We ran rVV10 on Hg substituting for Ga (site 3 of 5) in In3Ga5TeSe7 in P3m1 (1 in 15) and found that its substitution energy is 0.95 eV.
When Mo substituting for Pt in L11 PtCu in R-3m (1 in 16) is calculated with r2SCAN meta-GGA, the density of states within about 0.4 eV of the Fermi level is 0.528 states/eV per atom.
We ran GGA-PBEsol on ZrTiNi4 in Cmmm and found that its volume is 13.0 Å³/atom.
When an iron atom occupying a lithium lattice site in α-dilithium oxide (1/32 substitution) is calculated with r2SCAN meta-GGA, the calculated widest gap near the Fermi level is 2.465 eV and the calculated gap between filled and empty levels is 1.255 eV. Experiment gives undoped Li2O (Fm-3m) a band gap of 8.0 eV.
When a germanium atom occupying a bismuth lattice site in BiNa₂Cs in No. 59 (12.5% Ge doping) is calculated with GGA-PBEsol, the density of states within about 0.4 eV of the Fermi level is 0.446 states/eV per atom.
We ran GGA-PBEsol on the (010) surface of HgZn2Se3 in Cc (6.2 Å film) and found that its electron affinity is 4.13 eV.
When AlRuVTa in No. 216 is calculated with GGA-PBEsol, the density of states within about 0.2 eV of the Fermi level is 0.373 states/eV per atom, the mean Fermi velocity is 2.426 10⁵ m/s, the spin polarisation near the Fermi level is -0.31 % and the largest spin moment on one atom is 2.001 μB.
We ran HSE06 hybrid DFT on InAgSO in No. 10 and found that its mean electron effective mass is 0.22 m_e.
We ran HSE06 hybrid DFT on a (110) slab of CuPt₂Co₂ in No. 44 (d_slab = 6.4 Å) (remark: doubtful: the run may have ended in a false, metastable or unconverged electronic or spin state) and found that its net magnetic moment is 1.00 μB/atom.
We ran GGA-PBEsol on a neutral chromium-site vacancy in Cr₂WV in No. 225 (32-site supercell, all Δμ = 0 relative to the elemental phases) and found that its formation energy is 3.09 eV.
We ran r2SCAN meta-GGA on a platinum atom occupying a gold lattice site in Al₂Cu₃Au in No. 15 (1/8 substitution) and found that its density of states within about 0.4 eV of the Fermi level is 0.201 states/eV per atom.
We ran optPBE-vdW on GaCuPt₄ in No. 12 and found that its calculated band gap is 0.00 eV.
We ran PET-MAD-S 1.6 (machine-learned potential) on a (101) slab of NaPoSe₂ in No. 141 (d_slab = 10.7 Å) and found that its surface energy is 0.27 J/m2.
We ran DFT-LDA on a (101) slab of Tl₂SeCl₂Br₄ in No. 87 (d_slab = 11.6 Å) and found that its ionization energy is 6.66 eV.
When a neutral La vacancy in La4PdNi in P4/mcc (24-atom cell, from the pure elements) is calculated with HSE06 hybrid DFT (remark: doubtful: it includes the strain energy of another functional's geometry), the formation energy is 0.83 eV.
We ran DFT-LDA on a film, in (110) orientation, of SnPtSc (around 9 angstroms thick, outermost platinum swapped out for gold) and found that its work function is 4.46 eV.
We ran GGA-PBEsol on Ag substituting for Ir in TiFe2Ir in F-43m (1 in 8) and found that its substitution energy is 2.02 eV.
We ran HSE06 hybrid DFT on a (010) slab of LiSbS in No. 11 (d_slab = 10.9 Å) (remark: doubtful: the cells may differ in a second way, such as a distortion that only some of them made, so their differences needn't come from the stated change) and found that its calculated band gap is 0.00 eV.
When Zn₂AuMg₃ in No. 123 is calculated with BEEF-vdW, the formation energy is -0.25 eV/atom.
When a (11-20) slab of Cr₄GeC₂As in No. 187 (d_slab = 5.9 Å) is calculated with HSE06 hybrid DFT, the calculated band gap is 0.00 eV.
We ran BEEF-vdW on Ag2CuAl4 in Imm2 and found that its calculated band gap is 0.00 eV.
We ran rev-vdW-DF2 on a neutral Y interstitial in Y3Pt4Ge4 in C2/m (33-atom cell) and found that its density of states within about 0.4 eV of the Fermi level is 0.386 states/eV per atom.
When the (11-20) surface of ZnSe in R3m (6.0 Å film) is calculated with HSE06 hybrid DFT, the surface energy is 0.36 J/m2. When ZnSe (F-43m) is measured, the surface energy is 0.6 J/m² ((110) face, fracture energy, fracture experiments).
We ran GGA-PBEsol on a neutral iron-site vacancy in Hf₃Fe₂Si₄ in No. 12 (36-site supercell, all Δμ = 0 relative to the elemental phases) and found that its formation energy is 1.44 eV.